Calculated properties

Compound  Symmetry  Theory  Remark  Result  expt.
CoNi4Ru3  P4/mmm, no. 123  GGA-PBEsol  -  formation energy from the elements 0.15 eV atom⁻¹  -
ordered GaAs0.25Sb0.75  Amm2, no. 38  GGA-PBEsol  without LO-TO splitting  highest optical phonon frequency at Γ 231 1/cm  -
AgCsO2  Pmmm, no. 47  HSE  -  average volume per atom 19.9 Å3/atom  -
Ag3AuS2  R-3m, no. 166  MS1  -  average volume per atom 25.7 Å3/atom  Ag3AuS2 (P4132): volume = 19.13 Å³/atom (diffraction)
TiY4Zn6Zr  C2/m, no. 12  GGA-PBEsol  doubtful: two programs disagree under PBEsol  net magnetization 0.08 Bohr magnetons per atom  -
As2BrCa4I  R-3m, no. 166  HSE  -  calculated band-gap energy 2.23 eV  -
Br2Cl4K2Mn  I4/mmm, no. 139  GGA-PBEsol  -  formation energy from the elements -1.41 eV atom⁻¹  -
Ga2HfMgO6  R3, no. 146  GGA-PBEsol  -  min. optical phonon freq. at Γ (imag. as negative) 140.1 1/cm; average ε_∞ 4.314; orientationally averaged refractive index in the long-wavelength limit 2.077; birefringence (n_e − n_o) -0.050  -